First-principles data

[DFT-r2SCAN] BaZnO2 in P3121: volume = 17 A^3/atom; vs expt.: volume = 16.84 Å³/atom (diffraction)
[r²SCAN+rVV10] orthorhombic rubidium lead trichloride in Pnma: volume = 32 A^3/atom
[r²SCAN+U] rhombohedral MnHfO3 in R-3: volume = 12 A^3/atom
[DFT-r2SCAN] monoclinic Ti18Al5Sb6N9 in Cm: volume = 15 A^3/atom
[r²SCAN+rVV10] hexagonal CsSc12Te15 in P-62m: volume = 31 A^3/atom
[DFT-HSE06] orthorhombic rubidium lead fluoride in Pnma: volume = 21 A^3/atom
[DFT-r2SCAN] Ti2TaNbC4 in P2/c: volume = 11 A^3/atom
[r²SCAN+rVV10] monoclinic Li2BiTaO6 in Pc: volume = 11 A^3/atom